Computed values

FeNi (C2/m), -0.8% uniaxial strain parallel to [001] by PET-OMat-S (machine-learned potential) => E_strained − E_unstrained 0.543 meV atom⁻¹, stress along the uniaxial loading direction (positive for tension) -1.887 GPa
Ni₄FeDy (P6̄m2) by PBEsol => net magnetization 1.4 μB/atom [expt.: Ni4FeDy (P6/mmm): saturation moment per atom 0.773 μB]
NbHf₂C₂N (I4mm) by AM05 (remark: doubtful: it includes the strain energy of another functional's geometry) => ΔHf -1.2 eV atom⁻¹
Si (Ia-3) by PBEsol => V/N 18 Å^3/atom [expt.: volume 18.26 Å³/atom (diffraction)]
Al₅NP₃As (Imm2) by PET-OMat-S (machine-learned potential) => lowest zone-center optical phonon frequency (negative if imaginary) 81.82 cm^-1
ordered Ga₀.₅Al₀.₅N (P3m1), +3% [0001]/[11̄00] shear strain by HSE06@PBE => calculated energy gap 3.8 eV
6R-PbI₂ (R3̄m) by LDA => V/N 39 Å^3/atom [expt.: volume 41.84 Å³/atom (diffraction)]
GeSi₂O₆ (C222), +1.6% uniaxial strain parallel to [001] by PBEsol (remark: doubtful) => minimum first-shell distance around Ge 1.750 angstrom, first-shell Ge bond distance (max.) 1.750 angstrom
SrCa4Co5 (P21/m) by PBE => V/N 23 Å^3/atom
AlNaCs₂Cl₆ (Fm3̄m) by PBEsol => V/N 27 Å^3/atom
wurtzite GaN (P6₃mc), biaxially strained by +1% in the (0001) plane by PBE0@PBE => calculated energy gap 3.7 eV [expt.: unstrained GaN (wurtzite, P63mc): band gap 3.4 eV (at Γ)]
PbSn₂Si (P4̄m2), in the Sn₂GeSi lattice by PET-MAD-S 1.6 (machine-learned potential) (remark: without LO-TO splitting) => highest-frequency Γ mode without LO–TO splitting 378 cm^-1
Ca2BiVO6 (I4/m) by PBE => V/N 13 Å^3/atom
Pt₂ThSi₂ (I4/mmm), biaxially strained by -3.6% in the (100) plane by r2SCAN => V/N 17 Å^3/atom
Na2CaH2Cl2 (P4/mmm) by r2SCAN+D3(BJ) => V/N 23 Å^3/atom
In5P2As3 (Imm2) by rSCAN => calculated energy gap 0.3 eV [expt.: In5P2As3 (alloy, F-43m): band gap 0.79 eV (film, 77 K, photoluminescence)]
bcc Ir by AM05 (remark: doubtful) => net magnetization 0.4 μB/atom
CuNaF₂ (P4/mmm) by r2SCAN (remark: doubtful) => DOS within ~0.2 eV of EF 0.087 states/eV per atom
ordered IrAl₀.₂₅Ga₀.₇₅ (Im3̄m) by LAK => V/N 14 Å^3/atom
hcp Y, +1.5% uniaxial strain parallel to [112̄0] by PBEsol (remark: without LO-TO splitting) => highest-frequency Γ mode without LO–TO splitting 154 cm^-1
ordered HgSe₀.₅Te₀.₅ (R3̄m), under 1.5 GPa pressure by revPBE => DOS within ~0.2 eV of EF 0.579 states/eV per atom, avg. Fermi velocity vF 6.258 10⁵ m/s
Ga₃LiLa (I4̄m2) by PET-MAD-S 1.6 (machine-learned potential) (remark: without LO-TO splitting) => highest-frequency Γ mode without LO–TO splitting 357 cm^-1
GeY2Sb2Te7 (P3m1), -3% biaxial strain in the (0001) plane by rev-vdW-DF2 => (0001) out-of-plane strain 2.259 %
A15 GaV₃ by LDA => DOS within ~0.2 eV of EF 1.942 states/eV per atom, highest spin moment of any atom 0.000 Bohr magnetons